First-principles data

| Crystal | Symmetry | Case | Functional | Remark | Result | measured |
|---|---|---|---|---|---|---|
| AlBP2 | P-4m2 | - | GGA-PBE | - | calculated band gap 0.72 eV | - |
| ordered In₀.₂₅Al₀.₇₅P | #115 | on the lattice of InGa3P4 | r2SCAN+D3(BJ) | - | calculated band gap 1.83 eV | - |
| ordered Al₀.₅In₀.₅P | #115 | - | GGA-PBEsol | - | highest zone-centre vibration of the computed cell 412.4 cm⁻¹; energy of mixing from InP and AlP in the F-43m structure 10.88 meV/atom | - |
| rock-salt TaC | Fm-3m | - | GGA-PBE | - | volume 11.2 Å³ per atom | volume 11.04 Å³/atom (diffraction) |
| Ba₂N | #166 | +2.4% biaxial strain in the (0001) plane | r²SCAN | - | resistivity times mean free path, ρλ (in the basal plane) 29.68 10⁻¹⁶ Ω m²; resistivity times mean free path, ρλ (along c) 686.0 10⁻¹⁶ Ω m²; energy relative to the unstrained cell 7.788 meV/atom; mean in-plane stress, positive in tension 1.490 GPa | - |
| MoAl₂ | #123 | - | GGA-PBEsol | - | volume 18.7 Å³ per atom | - |
| NaCl-type SnAs | - | at 1.5 GPa | GGA-PBEsol | - | lattice constant a 5.675 Å; density 7.036 g/cm³; mean distance to the nearest neighbour 2.838 Å; shortest distance from Sn to its first shell of neighbours 2.838 Å; longest distance from Sn to its first shell of neighbours 2.838 Å; change in volume -1.935 % | SnAs (rock salt, Fm-3m) at ambient pressure: a = 5.725 Å |
| NiB | Cmcm | -2.4% biaxial strain in the (100) plane | GGA-PBE | - | density of states within about 0.2 eV of the Fermi level 0.321 states/eV per atom; mean Fermi velocity 4.164 10⁵ m/s; Drude plasma energy (mean over directions) 4.689 eV; resistivity times mean free path, ρλ (mean over directions) 11.35 10⁻¹⁶ Ω m²; energy relative to the unstrained cell 12.60 meV/atom; mean in-plane stress, positive in tension -10.79 GPa | - |
| ordered Cd₀.₂₅Zn₀.₇₅O | #215 | on the lattice of MgZn3O4 | MS2 | - | hole mass (harmonic mean over directions) 0.222 m_e | - |
| marcasite-type RuAs₂ | #58 | at 6 GPa | GGA-PBEsol | - | lowest optical phonon at the zone centre (negative if imaginary) 131.2 cm⁻¹; mean lattice thermal conductivity at 300 K 43.44 W/(m K); mean lattice thermal conductivity at 300 K with a single isotope of each element 46.16 W/(m K) | RuAs2 (Pnnm) at ambient pressure: thermal conductivity 16 W/(m K) (polycrystal, 295 K, laser flash) |
| GaBNP | P3m1 | - | PBEsol on HSE06 bands + spin-orbit coupling | - | hole mobility at 300 K (in the basal plane) 269.0 cm²/(V s); hole mobility at 300 K (along c) 79.01 cm²/(V s); hole mobility at 300 K (in the strained plane, on average) 269.0 cm²/(V s); hole mobility at 300 K (normal to the strained plane) 79.01 cm²/(V s) | - |
| AuGa₂ | #225 | +1.5% uniaxial strain along [001] | GGA-PBE | - | volume 19.9 Å³ per atom | unstrained AuGa2 (Fm-3m): volume 18.57 Å³/atom (diffraction) |
| CrB-type CaSi | - | - | r²SCAN | - | volume 23.7 Å³ per atom | volume 24.22 Å³/atom (diffraction) |
| WHfC2 | P-6m2 | - | GGA-PBEsol | - | density of states within about 0.2 eV of the Fermi level 0.619 states/eV per atom; mean Fermi velocity 3.292 10⁵ m/s; Drude plasma energy (mean over directions) 4.345 eV; Drude plasma energy (in the basal plane) 4.823 eV; Drude plasma energy (along c) 3.182 eV; resistivity times mean free path, ρλ (mean over directions) 10.20 10⁻¹⁶ Ω m² | - |
| fcc Tc | - | - | GGA-PBE | - | density of states within about 0.2 eV of the Fermi level 1.119 states/eV per atom; mean Fermi velocity 6.733 10⁵ m/s; shear modulus (Hill average) 135.4 GPa; Young's modulus (Hill average) 353.4 GPa; elastic constant C11 434.1 GPa; elastic constant C12 236.9 GPa | Tc (hcp, P63/mmc): shear modulus 124 GPa (polycrystal, 78 K), Young's modulus 318 GPa (polycrystal, 298 K) |
| LaCu₂ | #191 | +0.8% uniaxial strain along [0001] | DFT-LDA | - | calculated band gap 0.00 eV | - |
| InAl₂NAs₂ | #119 | - | PET-OMAD-S (machine-learned potential) | - | formation energy -0.35 eV per atom | - |
| zinc-blende InP | - | -1.5% uniaxial strain along [111] | PBE+D3(BJ) | - | calculated smallest direct gap 0.601 eV | unstrained InP (zincblende, F-43m): band gap 1.29 eV (300 K) |
| AlBN₂ | #8 | -1% biaxial strain in the (001) plane | rev-vdW-DF2 | - | volume 8.9 Å³ per atom | - |
| tetragonal MgH₂ | - | +2.25% shear strain between [001] and [100] | WC | - | calculated band gap 3.50 eV | - |
| K3Sb | P63/mmc | - | GLLB-SC | - | electron effective mass 0.25 electron masses | - |
| berndtite (SnS₂) | #164 | - | HSE06@PBE | doubtful: the step to a band edge, which was taken from another method's bands, may not hold here | calculated band gap 2.03 eV | band gap 2.2 eV (298 K, direct) |
| InGaAlN3 | P3m1 | - | GGA-PBEsol | - | electron effective mass 0.13 electron masses | - |
| alpha-alane (AlH₃) | - | at 15 GPa | GGA-PBEsol | - | elastic constant C13 61.11 GPa; elastic constant C33 198.6 GPa; elastic constant C44 85.26 GPa; Poisson's ratio (Hill average) 0.206; longitudinal speed of sound in a polycrystal 10.06 km/s; transverse speed of sound in a polycrystal 6.124 km/s | - |